Simulation summary

ZrGeO4 (Cmmm) / r2SCAN / volume per atom: 11.1 Å3/atom [observed: ZrGeO4 (I41/a): volume 10.41 Å³/atom (diffraction)]
HfTa2Cu (P4/mmm) / HISS / computed E_gap: 0.00 eV
La2Rh4ZnGe3 (P-4m2) / TPSS (remark: doubtful: it includes the strain energy of another functional's geometry) / enthalpy of formation: -0.82 eV atom⁻¹
K4AgCl5 (R-3m) / r2SCAN+D3(BJ)-ATM / enthalpy of formation: -1.95 eV atom⁻¹
Ag2Zn (I4/mmm), +1.2% biaxial strain parallel to (100) / HSE12s / computed E_gap: 0.00 eV
Pb2Zn3S2Te3 (R3m) / r2SCAN+rVV10 / effective mass of electrons: 0.52 m_0
RuGe2 (C2/m) / r2SCAN / lattice parameter along the a axis: 8.999 Å / unit-cell parameter b: 3.091 Å / c-axis lattice parameter: 7.680 Å / density: 8.760 g/cm³ / mean nearest-neighbor separation: 2.490 Å / angle β between the conventional lattice vectors a and c: 119.0 deg
InB3N4 (P-43m) / LDA / volume per atom: 7.8 Å3/atom